Simulation summary

Crystal  Symmetry  System  Theory  Remark  Result  lab value
monoclinic Al1 Ga1 O3  Cm, monoclinic  -1.5% biaxial strain parallel to (001)  PET-OMat-S (machine-learned potential)  -  energy difference ΔE with respect to the unstrained lattice 5.057 meV per atom; average in-plane stress (σ_xx + σ_yy)/2 (tensile > 0) -5.243 GPa  -
PbCuOF  P4/nmm  -  revPBE  -  atomic volume 14.8 A^3/atom  -
cubic Fe1 Ga4  Im-3m, cubic  -  PBE  doubtful  atomic volume 17.5 A^3/atom  -
SbGa2Al3N6  Cm  -  PBEsol  doubtful: the cells may differ in a second way, such as a distortion that only some of them made, so their differences needn't come from the stated change  enthalpy of formation -0.80 eV per atom  -
Co-åkermanite (Ca2CoSi2O7)  -  AFM stacking of FM (100) layers  PBE  -  density 3.239 g cm⁻³; mean NN distance 1.789 Å  -
tetragonal I1 O1 Y1  P4/nmm, tetragonal  same cell size and shape as BiOI  PBE  -  calculated band gap E_g 3.43 eV  -
cubic Co1 Mo1  Pm-3m, cubic  -  LDA  -  net magnetization 0.67 μB per atom  -
tetragonal BaO2  -  +1% axial strain in the [100] direction  WC  -  atomic volume 16.3 A^3/atom  unstrained BaO2 (I4/mmm): volume = 16.52 Å³/atom (diffraction)